ThOsH6 in R-3m, +1% biaxial strain in the (10-10) plane; MACE-MPA-0+D3(BJ) (machine-learned potential); average volume per atom 8.6 Å³ per atom
PtAg<sub>3</sub> in Pm-3m, cubic, uniaxial [111] strain of +1%; AM05; average volume per atom 16.1 Å³ per atom
1T-TaS<sub>2</sub>, under biaxial strain of +1.2% in the (0001) plane; HSE06+D3(BJ); average volume per atom 18.4 Å³ per atom [experiment: unstrained TaS2 (Fmm2): volume 35.06 Å³/atom (diffraction)]
Mg<sub>4</sub>SnC<sub>2</sub>Sb in P-6m2, hexagonal; r2SCAN; average volume per atom 18.1 Å³ per atom